First-principles data

With DD-r2SCANH with spin-orbit coupling, we obtain for Na2Sb4O7 [C2/c] a theoretical bandgap of 5.03 eV.
In the lab, Th2N2Se (P-3m1) shows a density of 9.43 g/cm³ (Ce2O2S type, X-ray density, X-ray diffraction). Calculations on Th2N2Se [P-3m1] with r2SCAN meta-GGA yield a density of 9.32 g/cm³, a formation energy ΔE_cp relative to the most competing phases of -305 meV atom⁻¹ and an E_coh of 7.00 eV/atom.
With r2SCAN meta-GGA, we obtain for Ta2WH2 [I4/mmm] a theoretical bandgap of 0.00 eV.
Calculations on Cs2NaS [P4/nmm] with r2SCAN meta-GGA yield a formation energy of -0.90 eV/atom.
With r2SCAN+rVV10, we obtain for TiW2NiB3 [Cmc21] a density of 11.81 g/cm³, a formation energy ΔE_cp relative to the most competing phases of 19 meV atom⁻¹, an E_coh of 7.15 eV/atom and a DOS(E_F) of 0.36 per eV per atom.
Calculations on Ca3SnS4 [Pm-3m] with r2SCAN+rVV10 yield a hole effective mass in the heaviest direction of 0.02 m_0, a minimum CB to CB+1 separation ΔE_min around the CBM of 0.00 eV, an abs(E_c↑ − E_c↓) of 0.00 eV, a splitting between the spin-up and spin-down valence band maxima of 0.00 eV and a largest effective mass of either carrier type along any direction of 0.23 m_0.
Calculations on ZnCl2 [R-3m] with HSE06 hybrid DFT yield a theoretical bandgap of 5.85 eV.
With HSE06 hybrid DFT, we obtain for LiZnI5 [P1] a theoretical smallest direct gap of 2.60 eV.
Calculations on ZrNiP8 [P-31c] with r2SCAN meta-GGA yield a LSPR quality factor −ε′/ε″ (λ = 633 nm) of 0.00, an optical reflectance for 633 nm light of 37 %, a daylight transmittance at a film thickness of 10 nm of 31 %, a reflectance difference between polarizations at 633 nm of 3 points, an ω_p,mid/ω_p,max (principal values) of 0.70 and a mean imaginary relative permittivity ε″ due to interband transitions in the 800–2500 nm range of 35.8.
With r2SCAN+rVV10, we obtain for Zr2BCl2 [P-3m1] a total magnetic moment per atom of 0.00 μB per atom.
With r2SCAN meta-GGA, we obtain for TaNiSi [Pnma] a formation energy of -0.71 eV/atom.
In the lab, BaYAgSe3 (Cmcm) shows a volume of 26.36 Å³/atom (diffraction). Calculations on BaYAgSe3 [Cmcm] with r2SCAN+rVV10 yield an atomic volume of 26.7 Å³/atom.
Calculations on Tl6In6Se11S [C2/m] with r2SCAN+rVV10 yield a density of 7.40 g/cm³ and an E_coh of 3.24 eV/atom.
With G₀W₀@r2SCAN (with r2SCAN's spin-orbit coupling added), we obtain for InNbF6 [R-3] a minimum vertical band gap from one-shot GW with spin-orbit coupling of 5.63 eV and a lowest direct bandgap relative to the fundamental bandgap (one-shot GW with spin-orbit interaction) of 0.00 eV.
With r2SCAN, from the Fermi surface, we obtain for Zr3Os [P4/mmm] an average plasma frequency ω_p of 4.92 eV.
Calculations on LiB [P63/mmc] with r2SCAN meta-GGA yield an atomic volume of 10.8 Å³/atom.
Experiment gives YVO4 (I41/amd) a thermal conductivity of 12.1 W/(m K) (along c, 295 K, quasi-one-dimensional flash method). Calculations on YVO4 [I41/amd] (temperature: 300) with Boltzmann equation in PET-MAD, on a structure that the potential relaxed and DFT didn't yield a mean phonon thermal conductivity κ_ph at 300 K from the Peierls-Boltzmann equation with a learned interatomic potential of 9.20 W/m-K, a MLIP-BTE lattice thermal conductivity κ_L in the best-conducting direction at 300 K of 12.94 W/m-K, a lowest directional lattice thermal conductivity at 300 K from the Boltzmann transport equation with a machine-learning interatomic potential of 7.33 W/m-K, a lattice thermal conductivity anisotropy ratio κ_max/κ_min at 300 K (BTE, machine-learned potential) of 1.77, an average isotopically pure lattice thermal conductivity at 300 K (BTE, machine-learning potential) of 9.22 W/m-K and a mean frequency-normalised phonon linewidth at 300 K from MLIP-based Boltzmann transport of 1.8 %.
Calculations on SrHg2IF [P4/nmm] with r2SCAN+rVV10 yield a density of 7.65 g/cm³, a formation energy ΔE_cp relative to the most competing phases of 47 meV atom⁻¹, an E_coh of 2.99 eV/atom and a DOS(E_F) of 0.05 per eV per atom.
With r2SCAN, of the electrons alone, we obtain for InC2N3 [P-1] an optical index n of 2.334 and a n_max − n_min of 0.751.
With r2SCAN, from the optical spectrum, we obtain for Heusler AgAuZn2 a Drude plasma frequency of 9.30 eV.
Calculations on KCuThTeS2 [Cmcm] with DD-r2SCANH with spin-orbit coupling yield a lowest direct band-to-band transition energy minus band gap in DD-r2SCANH of 0.00 eV.
Calculations on rock salt ScN with r2SCAN+rVV10 yield a theoretical Kane energy E_P of the lowest direct interband transition of 4.28 eV.
Calculations on HfTaAlC [P-6m2] with r2SCAN meta-GGA yield a formation energy of -0.69 eV/atom.
Calculations on Lu2YS4 [Cmmm] with r2SCAN meta-GGA yield an optical transmission window width above the lowest-energy plasmon of 1.57 eV, a width of the spectral range with hyperbolic behavior of 0.22 eV, a chroma C* of 14, a CIELAB lightness of 39, an a* of -3 and a CIELAB b* of -13.
Calculations on RbSb3O4I2 [P1] with HSE06 hybrid DFT yield a theoretical smallest direct gap of 3.34 eV.
With r2SCAN, from the optical spectrum, we obtain for LuNiSi [Pnma] a Drude plasma frequency of 3.70 eV.
Calculations on Zn3SiAs2Se2 [P-4m2] with HSE06 hybrid DFT yield a formation energy of -0.54 eV/atom.
With r2SCAN meta-GGA, we obtain for NaCuSe [P4/nmm] a formation energy of -0.72 eV/atom.
With HSE06 hybrid DFT, we obtain for CaMgSn [Pnma] a theoretical bandgap of 0.00 eV.
With DFT-LDA, we obtain for KCuTe2 [P4/nmm] a density of 5.52 g/cm³ and a DOS(E_F) of 0.43 per eV per atom.
With r2SCAN+rVV10, we obtain for BaTaN2 [P4/nmm] a theoretical bandgap of 0.00 eV.
Calculations on Zr2TcAl [P4/mmm] with phonons alone in r2SCAN, at 300 K yield an electron mean free path λ at 300 K (r2SCAN) of 12.3 nm.